compound	symmetry	system	measured	method	result
rock salt ZrC	#225	+3.38% [110]/[001] shear strain	-	LDA	calculated band gap 0.00 eV
silver zinc phosphide (AgZnP)	#216	-	-	PET-MAD-S 1.6 (machine-learned potential)	elastic constant C11 109.1 GPa; elastic constant C12 70.08 GPa; elastic constant C44 -2.70 GPa
zirconium tantalum carbide (ZrTa3C4)	#47	-	-	PET-MAD-S 1.6 (machine-learned potential)	bulk modulus 245 GPa
CaAl2Si2	P-3m1	on the lattice of SrAl2Si2	-	LDA	density of states within about 0.2 eV of the Fermi level 0.129 states/eV per atom
zinc-blende ZnS	F-43m	-1.5% uniaxial strain along [111]	-	PBE	energy relative to the unstrained cell 1.617 meV/atom; uniaxial stress, positive in tension -1.684 GPa
KBrF4	#140	-	a = 6.174, c = 11.103 Å (diffraction)	PBEsol	lattice constant a 6.171 Å; lattice constant c 11.11 Å; density 3.061 g/cm³; mean distance to the nearest neighbour 2.055 Å
NaLi2Sb	Fm-3m	-	-	WC	hole mass (harmonic mean over directions) 0.241 m_e
vacancy-ordered double perovskite Cs2TeI6	-	under biaxial strain of +1.6% in the (001) plane	unstrained Cs2TeI6 (Fm-3m): optical gap = 1.59 eV (approximate, UV-visible diffuse reflectance)	SCAN	calculated band gap 1.38 eV